DFT results

r2SCAN meta-GGA gives In3Cu5O4 [C2] (biaxial ε∥ = -1%, (001) plane) a computed band gap of 0.00 eV.
DFT (PBE) predicts that sinoite (Si2N2O) (under uniaxial strain of -2.4% in the [100] direction) has a computed band gap of 5.34 eV.
DFT-LDA predicts that Al2O3 [R-3] has a computed band gap of 5.82 eV. Experimentally, Al2O3 (sapphire, R-3c) has a band gap of 9.0 eV (300 K).
DFT (PBEsol) predicts that In2Si2O7 [C2/m] (at 12 GPa) has a computed band gap of 3.32 eV.
PBE0@PBE predicts that Mg2Zn2SeTe3 [Pmm2] (+3.6% shear, axes [001] and [010]) has a computed band gap of 2.72 eV.
rev-vdW-DF2 gives CdZnSSe [P-6m2] (in the PbZnSSe lattice) (remark: doubtful: the gap is so narrow that the bands may be crossed or inverted) a computed band gap of 0.08 eV. Measurements on Cd0.5Zn0.5S0.5Se0.5 (wurtzite, P63mc) find a band gap of 2.43 eV (film, 300 K, optical transmission).
PBE+D3(BJ) gives Na2CaH2Cl2 [P4/mmm] a computed band gap of 2.64 eV.
DFT (PBEsol) gives a 2D sheet of TiSnSe4 a computed band gap of 0.00 eV.
DFT (PBEsol) gives Re2B [I4/mcm] a computed band gap of 0.00 eV. Experimentally, Re2B (hexagonal) has a band gap of 0 eV (a metal, no gap).
HSE06@PBE predicts that CdZnSnO4 [Imma] has a computed band gap of 2.06 eV.
DFT (PBE) predicts that orthorhombic LaTaO4 has a computed band gap of 3.42 eV.
r2SCAN meta-GGA gives LaPd2P2 [I4/mmm] a computed band gap of 0.00 eV.
HSE06@PBE predicts that ordered Al0.75Ga0.25P [P-43m] (under uniaxial strain of +1.5% in the [001] direction) has a computed band gap of 2.25 eV.
r2SCAN meta-GGA predicts that 14H-SiC has a computed band gap of 2.18 eV. Measurements on SiC (8-layer polytype, P63mc) find a band gap of 2.8 eV (optical).
HSE06@PBE gives wurtzite InP [P63mc] (at 0.5 GPa) a computed band gap of 1.19 eV. As measured, InP (P63mc) has a band gap of 1.42 eV (nanostructure, 300 K, photoluminescence).
HSE06 hybrid DFT predicts that ordered Hf0.25Ti0.75O2 [C222] (under uniaxial strain of +1.5% in the [100] direction) has a computed band gap of 3.72 eV.
DFT-LDA predicts that LuScO2I2 [P4mm] (in the LuScO2Br2 lattice) has a computed band gap of 2.11 eV.
DFT (PBE) gives TiWGe2 [Pmm2] a computed band gap of 0.00 eV.
revPBE predicts that spinel CdY2Se4 [Fd-3m] has a computed band gap of 0.70 eV.
HSE06@PBE gives anti-Ruddlesden-Popper Ca4Sb2O [I4/mmm] a computed band gap of 1.67 eV.
HSE06@PBE predicts that dolomite-type MgB2SnO6 has a computed band gap of 5.81 eV.
DFT-LDA gives a 2D sheet of Sc2Sb2Se3Te3 a computed band gap of 0.68 eV.
GLLB-SC gives PbCd2ZnSe4 [P3m1] (at a pressure of 4.5 GPa) a computed band gap of 2.14 eV.
PBE0@PBE gives In2SeS [P-6m2] (+2% biaxial strain in the (0001) plane) a computed band gap of 1.53 eV.
DFT-LDA predicts that CaCu5-type SrCu5 (ε_biax = -3% in the (0001) plane, all other strains zero) has a computed band gap of 0.00 eV.
DFT (PBE) predicts that InGaSn2O6 [R3] has a computed band gap of 0.89 eV.
HSE06@PBE gives Li2Sn2O5 [Ccc2] a computed band gap of 3.55 eV.
PBE0@PBE predicts that SnGeO4 [Cmmm] has a computed band gap of 3.49 eV.
r2SCAN+rVV10 gives NbMoN2 [P-6m2] (at a pressure of 5 GPa) a computed band gap of 0.00 eV.
GW (G₀W₀@PBE) gives Li4SrSe2I2 [P4/mmm] a computed band gap of 3.85 eV.
HSE06@PBE predicts that Ni2In-type CaH2 [P6_3/mmc] has a computed band gap of 1.72 eV.
PBE+D3(BJ) gives Ca4BiI5 [I4/mmm] a computed band gap of 1.67 eV.